- tetradymite (Bi14Te13S8): HSE06 calculated bandgap 0.83 eV
- cesium lithium cadmium bromide Cs2LiCdBr5 [Cmc21, #36]: HSE06 calculated bandgap 4.13 eV
- Y8Ge3Te3Se [R-3m]: r2SCAN+rVV10 calculated bandgap 0.00 eV
- LuRhF6 [Fm-3m]: r2SCAN calculated bandgap 2.48 eV
- TlLuBeS3 [Cmcm]: r2SCAN calculated bandgap 2.67 eV
- ordered MoAs0.5P1.5 [Cm, #8]: HSE06 calculated bandgap 0.00 eV
- copper chromium chloride Cu2CrCl6 [P-1, #2]: HSE06 calculated bandgap 0.06 eV
- C9H17NO4 [P21, #4]: HSE06 calculated bandgap 6.81 eV
- molybdenum telluride MoTe2 [P-6m2, #187]: HSE06 calculated bandgap 1.44 eV; vs measured: MoTe2 (2H, P63/mmc): band gap = 0.86 eV (300 K, near-infrared transmission in diamond anvil cell)
- Cd2BrCl3 [Pm]: HSE06 calculated bandgap 4.39 eV
- ScNaAs2O7 [C2, #5]: GW (G₀W₀@r2SCAN) calculated bandgap 6.99 eV
- copper magnesium cobalt oxide CuMg2Co3O8 [R3m, #160]: HSE06 calculated bandgap 1.13 eV
- indium gallium rhodium oxide In12Ga4Rh2O15 [Pmn21, #31]: HSE06 calculated bandgap 2.39 eV
- Sr2Pd4Ge3As [P-4m2]: r2SCAN calculated bandgap 0.00 eV
- silver manganese telluride Ag4Mn3Te8 [R-3m, #166]: r2SCAN+rVV10 calculated bandgap 0.00 eV
- thallium tantalum sulfide Tl3TaS4 [I-43m, #217]: HSE06 calculated bandgap 3.23 eV; vs measured: band gap = 2.6 eV
- cesium platinum uranium oxide CsPtUO6 [Imma, #74]: HSE06 calculated bandgap 0.00 eV
- Ca2TeF2 [I4/mmm, #139]: r2SCAN calculated bandgap 2.03 eV
- intermetallic Ca2Au5Al3 [Cmc21, #36]: r2SCAN calculated bandgap 0.00 eV
- FeOF [P42/m]: HSE06 calculated bandgap 3.79 eV
- lithium thallium bromide Li2Tl3Br5 [Immm, #71]: HSE06 calculated bandgap 3.33 eV
- cesium strontium protactinium sulfide CsSr2PaS5 [Immm, #71]: HSE06 calculated bandgap 2.52 eV
- C7H3NO4Pb [P21/c, #14]: HSE06 calculated bandgap 4.09 eV
- thallium copper scandium selenide TlCuScSe3 [P21/m, #11]: r2SCAN+rVV10 calculated bandgap 0.00 eV